Calculated properties

* GeSi3O8 in Cmmm, Sb substituting for Si (site 2 of 2), 8.33% Sb: mBJ theoretical widest gap near the Fermi level 3.898 eV, theoretical gap between filled and empty levels 0.000 eV
* ordered AlIn₀.₅Ga₀.₅O₃ in P-3m1, chlorine on the oxygen site (next to 1 Al and 3 Ga), x_Cl = 16.7%: WC (remark: doubtful: the moment doesn't fit the electron count, so bands are partly filled on this k-mesh) theoretical widest gap near the Fermi level 0.703 eV, theoretical gap between filled and empty levels 0.000 eV
* HfSSe in P-3m1, P substituting for S, 1 in 8: HSE06 hybrid DFT theoretical widest gap near the Fermi level 1.046 eV, theoretical gap between filled and empty levels 0.000 eV
* NbTaO₅ in Pm: r2SCAN+rVV10 theoretical widest gap near the Fermi level 2.232 eV, theoretical gap between filled and empty levels 2.232 eV
* ZnSiO3 in C2/m, neutral Zn-on-Si antisite, 30-atom cell: PBEsol+D3 (remark: doubtful: a missing or small moment may come from starting with too little spin, or none) theoretical widest gap near the Fermi level 3.366 eV
* Bi₃SbSe₃Te₃, arsenic on the selenium site (next to 3 Bi) in a sheet, 1-in-6 replacement: DFT-LDA (remark: doubtful: the moment doesn't fit the electron count, so bands are partly filled on this k-mesh) theoretical widest gap near the Fermi level 0.528 eV, theoretical gap between filled and empty levels 0.000 eV
* AlBa₂SbO₆ in P4/mmm: HSE06 hybrid DFT theoretical widest gap near the Fermi level 1.532 eV, theoretical gap between filled and empty levels 1.532 eV
* BiBa₂SbO₄Cl₂ in Amm2, neutral barium vacancy (site 1 of 2), 30-atom supercell: HSE06 hybrid DFT theoretical widest gap near the Fermi level 2.534 eV, theoretical gap between filled and empty levels 2.534 eV
* In5AlP4As2 in Cm: r2SCAN meta-GGA theoretical widest gap near the Fermi level 1.110 eV, theoretical gap between filled and empty levels 1.110 eV
* MnSiN₂ in Pna2₁: DFT (PBEsol) theoretical widest gap near the Fermi level 1.331 eV, theoretical gap between filled and empty levels 1.331 eV [measured: band gap 3.5 eV (powder, diffuse reflectance)]
* FeMgCaH₆ in F-43m, indium on the iron site, 1-in-4 replacement: PW91 (remark: doubtful) theoretical widest gap near the Fermi level 1.111 eV
* ordered Sn₀.₅Ge₀.₂₅Si₀.₂₅O₂ in C2/m: HSE06@PBE theoretical widest gap near the Fermi level 2.896 eV, theoretical gap between filled and empty levels 2.896 eV